Calculated properties

gold indium telluride (AuInTe4) in C2/m, monoclinic, -1.5% isotropic strain within the (001) plane / PBEsol / average volume per atom 27.0 Å3/atom
galena (PbS) in Fm-3m, cubic / HSE06 / average volume per atom 26.6 Å3/atom [observed: volume 25.86 Å³/atom (120 K, diffraction)]